compound & space group & measured & theory & remark & result \\
\hline
Cs2HgI & Cmcm & - & LDA & doubtful & density of states within about 0.2 eV of the Fermi energy 0.392 states/eV per atom \\
NiTe₂ & No. 205 & NiTe2 (P-3m1): bulk modulus = 53.3 GPa (synchrotron powder XRD at room temperature) & PBEsol & - & bulk elastic modulus 94 GPa \\